formula & space group & functional & remark & result & experiment \\
\hline
K2BaSrAs2 & P-6m2 & a learned potential, harmonic, on a structure that the potential relaxed and DFT didn't & - & lowest optical phonon at Γ (negative if imaginary) by a learned potential 68 cm⁻¹; highest phonon at Γ without the LO shift by a learned potential 152 cm⁻¹; lowest phonon among the waves that double the cell (negative if imaginary) by a learned potential 22 cm⁻¹; most imaginary phonon (negative, or 0 if there is none) by a learned potential 0 cm⁻¹; top of the phonon spectrum by a learned potential 176 cm⁻¹; mean phonon frequency by a learned potential 104 cm⁻¹ & - \\
ZrNi$_{3}$Be$_{2}$ & P$\bar{6}$2m, hexagonal & r²SCAN & - & bulk modulus 169 GPa & - \\
Li$_{3}$Si & C2/m, monoclinic & GGA-PBE & - & density 1.23 g/cm³; energy above competing phases 98 meV/atom; cohesive energy 2.51 eV/atom; states at Fermi level 0.24 per eV per atom & - \\
ordered Mg$_{0.75}$Cd$_{1.25}$B & P$\bar{6}$m2, hexagonal & r²SCAN & - & magnetic moment 0.00 μB/atom & - \\
BaYCuTe$_{3}$ & Cmcm, orthorhombic & r²SCAN & - & volume 31.6 Å³/atom & volume = 30.44 Å³/atom (diffraction) \\
Sc$_{4}$Hf$_{3}$Os$_{5}$ & P4/mmm, tetragonal & r²SCAN & - & volume 18.1 Å³/atom & - \\
CsTl2BiBr6 & P21 & r²SCAN+rVV10 & - & magnetic moment 0.00 μB/atom & - \\
LiMgCo$_{2}$H$_{6}$ & P4/mmm, tetragonal & r²SCAN & - & volume 6.9 Å³/atom & - \\
BeCrF$_{6}$ & C2, monoclinic & r²SCAN+U & - & density 2.80 g/cm³ & - \\
PdVF$_{7}$ & Cm, monoclinic & r²SCAN+U & - & magnetic moment 0.00 μB/atom & - \\
AgF$_{4}$ & P2$_{1}$/c, monoclinic & GGA-PBE & - & volume 16.6 Å³/atom & - \\
cadmium selenogallate & P$\bar{4}$2m, tetragonal & the learned potential PET-MAD, at its own relaxed structure and not DFT's & - & volume by a learned potential 26.05 Å³ per atom; formation energy by a learned potential -0.732 eV per atom; energy above rivals by a learned potential 23 meV per atom & CdGa2Se4 (I-4): volume = 25.28 Å³/atom (diffraction) \\
LaCuSe$_{2}$ & P2$_{1}$/c, monoclinic & HSEsol & - & formation energy -1.58 eV/atom & - \\
PbBrCl & Imma & r²SCAN+rVV10 & - & magnetic moment 0.00 μB/atom & - \\
B1 common salt & - & r²SCAN0 & - & magnetic moment 0.00 μB/atom & - \\
Ir$_{2}$Pt$_{7}$B & P$\bar{6}$m2, hexagonal & isotropic Eliashberg theory in PBEsol & - & superconducting temperature by isotropic Eliashberg theory 0.8 K & - \\
HoBS$_{3}$ & P6$_{3}$/m, hexagonal & HSE & 4f levels left out & calculated band gap 2.84 eV & - \\
LaFe$_{2}$Pt$_{3}$ & P6/mmm, hexagonal & r²SCAN & - & magnetic moment 1.16 μB/atom & - \\
Ta2NbO6 & Immm & r²SCAN & - & density 7.68 g/cm³; energy above competing phases 18 meV/atom; cohesive energy 7.25 eV/atom & - \\
Lu$_{6}$VSb$_{2}$ & Cmcm, orthorhombic & r²SCAN & - & density 9.71 g/cm³; energy above competing phases 84 meV/atom; cohesive energy 4.45 eV/atom; states at Fermi level 0.79 per eV per atom & - \\
WMn2FeCo4 & P4/mmm & r²SCAN & - & formation energy -0.12 eV/atom & - \\
MnGeTe$_{3}$ & R$\bar{3}$, rhombohedral & GGA-PBE & - & density 5.80 g/cm³; energy above competing phases 54 meV/atom; cohesive energy 3.08 eV/atom; states at Fermi level 0.54 per eV per atom & - \\
RbCrTe$_{3}$ & P6$_{3}$/mmc, hexagonal & GGA-PBE & - & magnetic moment 0.00 μB/atom & - \\
NaLuPd2F8 & I422 & r²SCAN+rVV10 & - & volume 12.7 Å³/atom & - \\